Computed values

Ti2CrN3 (space group Immm, #71), (001) facet, thickness t = 8.8 Å; DFT (r2SCAN); magnetic moment per atom 0.41 Bohr magnetons per atom
CoCu3Al2 (space group R-3m), (11-20) surface, 3.9 Å film; DFT-PBE; magnetic moment per atom 0.22 Bohr magnetons per atom
hcp Co (space group P63/mmc); DFT-PBE; magnetic moment per atom 1.56 Bohr magnetons per atom; vs experimental value: saturation moment per atom 1.715 μB (single crystal, Magnetic balance from -183 degC up)
Fe2Ni (space group P-3m1, #164), (10-11) facet, thickness t = 7.9 Å; DFT-PBEsol; magnetic moment per atom 2.00 Bohr magnetons per atom